Formula, Symmetry, System, measured, Functional, Remark, Energy of formation [eV/atom]
trigonal BiMnKCl₆, "P312, no. 149", magnetic ordering: ferromagnetic, -, WC, doubtful: it includes the strain energy of another functional's geometry, -1.27
monoclinic Ga₂In₃NAs₄, "Cm, no. 8", -, -, r2SCAN meta-GGA, -, -0.30
triclinic C₁₄N₂H₆TeSe, "P1, no. 1", -, -, HSE06+D3(BJ), doubtful: the cell isn't fully relaxed, 0.15
trigonal GaVGe, "P3₁12, no. 151", -, -, PET-OMat-S (machine-learned potential), -, -0.15
tetragonal Ga₂CuSbS₂, "I4̄m2, no. 119", -, -, SCAN, doubtful: it includes the strain energy of another functional's geometry, -0.41
rhombohedral MoZr₃C₄, "R3̄m, no. 166", -, -, BEEF-vdW, -, -0.68
monoclinic CrMn₂S₆, "C2/m, no. 12", -, -, r2SCAN+rVV10, doubtful: it includes the strain energy of another functional's geometry, -0.85
orthorhombic KCO₂H, "Cmcm, no. 63", -, "formation enthalpy -679.7 kJ/mol (298.15 K, critically evaluated thermochemical data)", HSE06 hybrid DFT, -, -1.34